With PET-OMAD-S (machine-learned potential), we obtain for Ni2InSn (space group Fm-3m) a volume of 15.1 Å³/atom.
With PBE, we obtain for the (001) facet of GaAlS3 (space group C2/m, monoclinic) (6.9-Å-thick slab) a VBM depth below vacuum of 6.65 eV.
Calculations on Sr2ZrTiO6 (space group I4/m, tetragonal) with PBEsol yield a low-frequency dielectric constant of 74.0.
Calculations on the (11-20) facet of Al3As2Sb (space group P3m1, trigonal) (10.3-Å-thick slab) with HSE06 yield a calculated band gap of 1.24 eV.
Calculations on a neutral Va_Pd center in L12 ScPd3 (32-atom simulation cell) with PBE (remark: doubtful) yield an average DOS within approximately ±0.4 eV of the Fermi level of 0.500 states/eV per atom.
Calculations on a neutral Va_Si center in HfTaSi2 (space group R-3m, rhombohedral) (28-atom cell, chemical potentials of the pure elements) with PBE (remark: doubtful: it includes the strain energy of another functional's geometry) yield an energy of formation of 1.50 eV.
With SevenNet-0 (machine-learned potential), we obtain for the (100) facet of MnP-type tungsten phosphide (8.6-Å-thick slab) an E_surf of 1.74 J m⁻².
With PBE, we obtain for hafnium (space group Cmcm, orthorhombic) an average DOS within approximately ±0.4 eV of the Fermi level of 0.908 states/eV per atom, a direction-averaged Drude plasma frequency of 4.153 eV and a ⟨ρλ⟩ (orientational average) of 13.90 10⁻¹⁶ Ω m².
Calculations on the (100) facet of rutile chromium dioxide (space group P42/mnm, tetragonal) (4.4-Å-thick slab) with PBEsol yield an average DOS within approximately ±0.2 eV of the Fermi level of 0.351 states/eV per atom and a spin polarization near the Fermi level of 100 %.
Calculations on Si substituting for P (next to 2 Cd and 2 Ta) in Cd2GaTaP4 (space group Pmm2) (1 in 16) with PBE (remark: doubtful: it includes the strain energy of another functional's geometry) yield a substitution energy E_sub of 2.15 eV.
Calculations on Co2CuAu3In6 (space group P2/m) with PBE yield a mass per unit volume of 9.700 g/cm3, a mean nearest-neighbour distance of 2.763 Å, an a-axis lattice constant of 5.518 Å, a lattice parameter b of 9.287 Å, a lattice parameter c of 5.606 Å and a conventional unit-cell parameter β of 119.5 degrees.
Calculations on the (11-20) surface of CuPt-ordered Ga2PAs (space group R3m) (9.8 Å film) with PBEsol yield a CBM depth below vacuum of 4.35 eV.
Calculations on SnPtSe4 (space group C2/c) with PBE (remark: doubtful) yield an average DOS within approximately ±0.4 eV of the Fermi level of 0.121 states/eV per atom.
Calculations on ordered Sn0.75Si0.25O2 (space group P2, monoclinic) with PBEsol yield a ΔH_mix relative to SnO2 (Pbcn) and SiO2 (Pbcn) of 57.83 meV/atom.
With vdW-DF-cx, we obtain for an isolated sheet of Zr2WTiSe8 (space group P2/m, monoclinic) (1-layer-thick film) (remark: doubtful: it includes the strain energy of another functional's geometry) a formation energy of -0.95 eV per atom.
Calculations on a film, in (010) orientation, of Fe2Co (~8 Å slab cut parallel to the {110} planes of the cubic parent structure) with PBE yield a magnetic moment of 2.32 Bohr magnetons per atom.
Calculations on a neutral Va_Mg center in magnesium scandium sulfide thiospinel (28-atom simulation cell) with r2SCAN yield an average outward movement of the atoms coordinating the defect site of 0.035 Å and a largest displacement of a host atom of 0.039 Å.
Calculations on a film, in (110) orientation, of boron phosphide (slab thickness of about 10 Å) with PBE yield a CBM depth below vacuum of 5.07 eV.
With r2SCAN+SOC, we obtain for the (100) surface of TiWO4 (space group I-4m2) (5.8 Å film) (remark: doubtful: it includes the strain energy of another functional's geometry) an E_surf of 1.39 J m⁻².
Calculations on an isolated sheet of antimony trisulfide (space group Pnma, orthorhombic) (2L) with PET-OMAD-S+D3(BJ) (machine-learned potential) yield a cleavage energy of 0.86 J m⁻².
With revPBE+D3(BJ), we obtain for a sheet of InSe (space group R3m) (3 layers) a CBM depth below vacuum of 4.51 eV. When InSe (layered, R3m) is measured, the electron affinity is 4.45 eV (few layers).
Calculations on VHfS4 (space group P2/m, monoclinic) with r2SCAN+rVV10 yield a magnetic moment of 0.17 Bohr magnetons per atom.
Calculations on CeSn3 (space group Pm-3m) with PBE (remark: doubtful) yield an average band velocity magnitude at E_F of 2.733 10⁵ m/s.
With r2SCAN, we obtain for Zr2BC2 (space group Fmmm, orthorhombic) an average DOS within approximately ±0.4 eV of the Fermi level of 0.312 states/eV per atom.
Calculations on a neutral Va_Ba center in BaAgAs (space group P63/mmc, hexagonal) (24-atom simulation cell) with r2SCAN yield an average outward movement of the atoms coordinating the defect site of -0.028 Å and a largest displacement of a host atom of 0.116 Å.
Calculations on sodium tetrachlorobismuthate (space group C2/m, monoclinic) with PET-OMAD-S+D3(BJ) (machine-learned potential) yield a formation energy of -1.36 eV per atom.
Calculations on an isolated sheet of ordered In0.5Ga0.5S (space group P-3m1, trigonal) (1-layer-thick film) with PBEsol+D3 (remark: doubtful) yield a CBM depth below vacuum of 3.99 eV.
Calculations on the (110) facet of cubic zinc selenide (17.9-Å-thick slab) with MS2 yield a VBM depth below vacuum of 5.82 eV. As measured, it has an ionisation energy of 6.82 eV ((110) face).
Calculations on the (001) facet of B1 silver chloride (16.8-Å-thick slab) with PBE yield a VBM depth below vacuum of 5.57 eV. Measurements on AgCl (Fm-3m) find an ionisation energy of 6 eV (photoemission threshold).
With PBE+D3(BJ), we obtain for a neutral Se_i center in HfSn2Se6 (space group C2/m, monoclinic) (27-atom simulation cell) a calculated highest occupied to lowest unoccupied eigenvalue gap of 0.194 eV.
With PBE, we obtain for the (010) surface of Nb2SC (space group Imm2) (4.8 Å film) a calculated band gap of 0.00 eV. When bulk Nb2SC (Tm2SC type) is measured, the band gap is 0 eV (a metal, no gap).
Calculations on ordered Sn0.5Si0.5C (space group R3m, rhombohedral) with LDA yield a calculated band gap of 0.94 eV.